| formula | space group | functional | result | observed |
|---|---|---|---|---|
| La2Ag2V3O10 | I4/mmm | r2SCAN | maximum atom-resolved spin moment 1.000 μB | - |
| Ag | - | PBE | elastic modulus C44 46.67 GPa; Poisson's ratio (Voigt–Reuss–Hill average) 0.364; longitudinal wave speed c_L in a polycrystal 3.525 km s⁻¹; transverse elastic wave velocity in the polycrystal 1.628 km s⁻¹; θ_D from the mean sound velocity 208.3 K | C44 = 45.4 GPa (fcc, single crystal, 298 K, adiabatic), Poisson's ratio = 0.37 (polycrystal, 295 K), longitudinal speed of sound = 3650 m/s (298 K), transverse speed of sound = 1610 m/s (298 K), Debye temperature = 214 K (from elastic constants) |